First-principles data

Ga(OH)2F [P2_1/c], (001)-oriented surface by HSE06, as a correction to r2SCAN+rVV10 => HSE06 ionization potential 8.12 eV, electron affinity χ calculated with HSE06 1.98 eV
CsZr2Ti4GaSi9Te2 [P-4m2] by r2SCAN+rVV10 => K_0 97 GPa
BiCuSI2 [P3m1], (10-13)-oriented surface by r2SCAN+rVV10 => E_surf 0.3 J m⁻²
MnZnSb [P2_1/m] by DFT (r2SCAN) => largest atomic magnetic moment 3.66 μB, magnetic polarization J 0.00 T, abs((N_↑ − N_↓)/(N_↑ + N_↓)) at E_F 0.00 %, energy of the lowest non-ferromagnetic order relative to the ferromagnetic state -20 meV per magnetic atom
HgW2Se2S2 [R-3m] by DFT (r2SCAN) => magnetization M 0.0 μB per atom
Ni2P [P-62m] by DFT (r2SCAN) => K_0 209 GPa
monoclinic GaAlO3 [C2/m] by hybrid DFT (HSE06) => computed minimum direct band gap 5.22 eV, calculated density 4.89 g/cc, energy relative to competing phases 1 meV atom⁻¹ [measured: GaAlO3 (alloy, R-3c): band gap 6.45 eV (film, XPS energy-loss onset)]
Zn2PI [Pna2_1] by r2SCAN+rVV10 => K_0 45 GPa
NaZrSb [P4/nmm] by DFT (r2SCAN) => modulus of elasticity in shear 16 GPa, E-modulus 43 GPa
Ba31CaTi7SiN32 [P1] by r2SCANh => energy relative to competing phases 59 meV atom⁻¹
Heusler Co2TiGe by DFT (r2SCAN) => root mean square Fermi velocity 4.57 10⁵ m/s, a-axis plasma energy ħω_p 2.95 eV, ħω_p,b 2.95 eV, plasma frequency along the c axis 2.95 eV
AlVO4 [R-3] by DFT (r2SCAN) => heat of formation -2.7 eV/atom
NaGdO2 [R-3m] by DFT (r2SCAN) => calculated density 6.15 g/cc, energy relative to competing phases 21 meV atom⁻¹, cohesive energy 5.63 eV/atom
Mg8Cd8Zn16GeTe31 [Cm] by HSEsol => computed band-gap energy (incl. SOC) 1.33 eV, calculated density 5.28 g/cc, energy relative to competing phases 50 meV atom⁻¹
CeGdN2 [R-3m] by DFT (r2SCAN) => K_0 141 GPa
Ag2HgGeS4 [Pc] by DD-r2SCANH with spin-orbit coupling => difference between the lowest direct and fundamental band gaps (E_dir − E_g) in DD-r2SCANH 0.00 eV